DFT results

formula; symmetry; system; method; remark; result; measured
KTaO(P₂O₇); P2₁/c; -; hybrid DFT (HSE06); -; theoretical minimum vertical gap between the valence and conduction bands 6.02 eV; -
Pr₂Pd₄P₃; I4̄m2; -; DFT (r2SCAN); 4f moments left out; magnetic moment 0.00 μB/atom; -
Te₂O₅; P2₁; temperature: 300, mass of: O, mass: 127.6; Boltzmann equation in r2SCAN, with O's mass set to 127.6; -; "relative coherence contribution to the lattice thermal conductivity at 300 K (BTE, r2SCAN, one element's mass changed) 6.78 %; Γ_4ph/Γ_total of heat-carrying phonons at 300 K (r2SCAN, BTE, mass of one element changed) 8.8 %; phonon mean free path at 50% cumulative lattice thermal conductivity at 300 K (BTE, r2SCAN, one element's mass changed) 12.8 nm; a-axis lattice thermal conductivity κ_lat at 300 K with mass substitution on one element (r2SCAN, phonon BTE) 3.57 W/(m·K); b-axis lattice thermal conductivity at 300 K (BTE, r2SCAN) with the atomic mass of one element changed 4.27 W/(m·K); c-axis lattice thermal conductivity at 300 K from the Boltzmann transport equation in r2SCAN with the atomic mass of one element altered 1.66 W/(m·K)"; -
NaTiHAs₂O₈; Pc; temperature: 300; Boltzmann equation in PET-MAD, on a structure that the potential relaxed and DFT didn't; -; "average κL at 300 K (MLIP, BTE) 1.90 W/(m·K); largest eigenvalue of the κl tensor at 300 K (MLIP + BTE) 2.66 W/(m·K); lattice thermal conductivity along the least conductive direction at 300 K (BTE, machine-learned potential) 1.43 W/(m·K); κL anisotropy (max/min) at 300 K from the phonon BTE with an ML potential 1.86; MLIP-BTE average κ_lat at 300 K with no isotope scattering 1.91 W/(m·K); average phonon linewidth-to-frequency ratio at 300 K from the Boltzmann transport equation with a machine-learned interatomic potential 4.10 %"; -
Nd₂(CN₂)₃; C2/m; -; r2SCAN+rVV10; -; B0 102 GPa; -
CsBi₃Se₅; Pnma; -; r2SCAN+rVV10, harmonic; -; "min. cell-doubling phonon freq. (r2SCAN, imaginary as negative) 9 cm^-1; highest q = 0 phonon frequency from the analytic part of the r2SCAN dynamical matrix 184 cm^-1; r2SCAN-calculated lowest optical vibrational frequency at Γ (minus sign for imaginary modes) 13 cm^-1; mean phonon wavenumber at the r²SCAN level 96 cm^-1; E_ZPE (r2SCAN) 17.9 meV per atom; upper-to-lower edge frequency ratio of the lowest phonon band gap from dispersion-corrected r2SCAN (1 if no gap) 1"; -
BaSr₂Y₆O₁₂; P6̄; -; DFT (r2SCAN); -; ΔHf -3.60 eV per atom; -
Ag₂CdGeS₄; I4̄; bands: hse06, direction: fastest, kelvin: 300, field: 100, length: 50; ensemble Monte Carlo (on r2SCAN's valleys corrected by HSE06); -; "peak electron drift velocity 1.72 10⁷ cm/s; electric field to reach 90% of the maximum electron drift velocity 36 kV/cm; field strength at which the electron drift velocity vd peaks 49 kV/cm; percentage fall in electron velocity from its maximum on doubling the field 29 %; v_drift (electrons, F = 100 kV/cm) 1.21 10⁷ cm/s; electron ⟨E⟩ at 100 kV/cm 0.639 eV"; -
TiW8; I4/mmm; -; r2SCAN, from the optical spectrum; -; plasma frequency of the Drude term 5.87 eV; -
Co₄ZnGa₁₁; P2/m; -; DFT (r2SCAN); -; magnetic moment 0.00 μB/atom; -
Y₄ThN₅; C2/m; -; DFT (r2SCAN); -; "mass density 7.16 g/cm3; ΔE vs. competing phases 7 meV per atom; cohesive energy 6.55 eV per atom; DOS at EF 0.16 per eV per atom"; -
Mn₃Fe₄(PO₄)₆; P1̄; -; r2SCAN+U; -; volume 11.4 Å3/atom; -
NaInO₂; R3̄m; -; DFT (r2SCAN); -; ΔHf -1.88 eV per atom; -
MgTi₄Co₅; P4/mmm; -; DFT (r2SCAN); -; ΔHf -0.32 eV per atom; -
Th2Hg3Sn3; Pmmm; -; DFT (r2SCAN); -; volume 26.1 Å3/atom; -
MgSb; P4/nmm; (001) surface; DFT (r2SCAN); -; surface formation energy 0.26 J m-2; -
Sc₂AsS; R3̄m; -; DFT (r2SCAN); -; "r2SCAN resistivity of a square wire of width 8 nm at 300 K, including any spin-orbit correction 37.0 μΩ-cm; electron Drude lifetime τD at T = 300 K from r2SCAN, with spin–orbit correction if any 11.0 fs; phonon-limited resistivity at 77 K from the Ziman formula (r2SCAN, including any spin-orbit correction) 1.94 μΩ-cm; unscreened plasma frequency (r2SCAN, spin-orbit corrected where applicable) 4.93 eV; relative increase in electron-phonon resistivity with temperature at 300 K in r²SCAN (spin-orbit correction included, if any) 0.384 % per K; resistivity along the most resistive direction divided by that along the least resistive (r²SCAN, any spin-orbit correction included) 1.11"; -
AgCdAlTe₃; Cm; -; DFT (r2SCAN); -; ΔHf -0.46 eV per atom; -
NiSO₄; Cmcm; -; r2SCAN+U; -; "MFP above which phonons contribute half of κL at 300 K from the Boltzmann transport equation with r²SCAN+U 26.9 nm; 4-phonon to total scattering rate ratio τ_4ph⁻¹/τ_tot⁻¹ for heat-carrying modes (phonon BTE, r2SCAN+U, 300 K) 7.0 %"; -
La4In2O; I4/mmm; (001) surface; DFT (PBEsol); -; work function φ 2.73 eV; -
Li₂AgAl; F4̄3m; -; DFT (r2SCAN); -; volume 15.4 Å3/atom; volume = 16.00 Å³/atom (diffraction)
Hf₂RuAl₃; P6₃/mmc; gap: HSE06, wavelength: 193, period: 100, width: 30, height: 150; Meep, on r2SCAN; -; "193 nm extinction ratio as a wire-grid polarizer 26.1 dB; TM transmittance of the wire-grid polarizer at 193 nm 30 %"; -
La₂Ga₂Si₃; C2/m; -; r2SCAN, Reuss's bound at 300 K; -; Reuss bulk modulus KR at 300 K (r2SCAN) 68.5 GPa; -
Zn₂SiO₅; Imm2; -; DFT (r2SCAN); -; "mass density 3.65 g/cm3; ΔE vs. competing phases 115 meV per atom; cohesive energy 4.60 eV per atom"; -
Sr₃Au₈Sn₃; Pnnm; -; DFT (r2SCAN); -; theoretical Eg 0.00 eV; -
LaNb₃O₉; P2₁/m; -; hybrid DFT (HSE06); -; volume 14.8 Å3/atom; -
Pb4SnTeS4; R3m; -; r2SCAN's bands fitted to HSE06's (with spin-orbit coupling); -; Eg of the adopted band structure in HSE06 with spin-orbit interaction 0.09 eV; -
WRh5; P-62m; -; DFT (r2SCAN); -; "ρλ 7.9 10⁻¹⁶ Ω m²; ρλ along the best axis 5.3 10⁻¹⁶ Ω m²; ρλ along the worst axis 10.5 10⁻¹⁶ Ω m²; current spin polarization (I_maj − I_min)/(I_maj + I_min) 0.00 %"; -
RuIr₃O₈; Immm; -; DFT (r2SCAN); -; magnetic moment 0.04 μB/atom; -
gahnite (ZnAl₂O₄); -; -; hybrid DFT (HSE06); -; "aa component of the lattice thermal conductivity tensor at 300 K (phonon Boltzmann equation, DFT-HSE06) 29.47 W/(m·K); bb component of the lattice thermal conductivity tensor at 300 K (BTE with HSE06 force constants) 29.47 W/(m·K); lattice thermal conductivity along the c axis at 300 K (BTE, HSE06) 29.47 W/(m·K); phonon mean-free-path at a normalised accumulated thermal conductivity of 0.5 at 300 K (Peierls–Boltzmann equation, HSE06) 114.7 nm; mean lattice contribution to the thermal conductivity at 300 K with all elements monoisotopic (Boltzmann equation, HSE06) 30.34 W/(m·K); four-phonon scattering fraction for heat-carrying phonons at 300 K (BTE, HSE06) 2.6 %"; thermal conductivity = 27.3 W/(m K) (ceramic, 97.0% dense, xenon flash)
MgCu₂Ga₃; Immm; -; DFT (r2SCAN); -; "plasma energy ħω_p (r2SCAN) 6.09 eV; line resistivity at 8 nm linewidth and 300 K (square cross-section, r2SCAN) 20.0 μΩ-cm; r2SCAN electron-phonon resistivity at 77 K in the Ziman approximation 3.02 μΩ-cm; electron mean free time in the Drude model at 300 K 8.23 fs; r2SCAN relative temperature coefficient of the electron-phonon resistivity, d(ln ρ)/dT, at 300 K 0.352 % per K; maximum-to-minimum directional resistivity ratio from the r²SCAN functional 1.94"; -
Mn₃Fe₃(PO₄)₄; P1̄; -; hybrid DFT (HSE06); -; theoretical Eg 3.62 eV; -